| crystal | symmetry | functional | remark | result | experiment |
|---|---|---|---|---|---|
| CeRu4Sb12 | Im-3 | revPBE | - | Ce spin moment 0.74 μ_B | - |
| rock-salt CaSe | - | HSE06+D3 | - | isotropic shear modulus 39.2 GPa; E (polycrystalline average) 95.6 GPa; ν (polycrystalline) 0.218; elastic constant C11 136 GPa; elastic constant C12 17.0 GPa; elastic constant C13 17.0 GPa | - |
| EuRu4Sb12 | Im-3 | revPBE+D3 | - | longitudinal wave velocity vl 4.53 km s⁻¹; shear-wave speed 2.43 km s⁻¹; characteristic Debye temperature Θ 281 K | Debye temperature 262 K (filled skutterudite, single crystal, calorimetric, with separate Einstein mode) |
| C14 Laves phase NbFe2 | - | rev-vdW-DF2 | - | net magnetic moment μ 0.14 μB per atom | - |
| rock-salt KCl | Fm-3m | rev-vdW-DF2 | without LO-TO splitting | highest-frequency Γ mode without LO–TO splitting 147 cm^-1 | highest zone-centre phonon 145.4 cm⁻¹ |
| α-Fe2SiO4 | - | PBE0 | - | calculated min. direct gap 4.00 eV | - |
| HfGeO4 | I41/a | rev-vdW-DF2 | - | elastic constant C33 331 GPa; elastic constant C44 79.6 GPa; elastic constant C66 102 GPa | - |
| monoclinic Li2In2GeS6 | Cc, monoclinic | HSE06+D3 | - | calculated bandgap energy 3.05 eV | band gap 3.45 eV (powder) |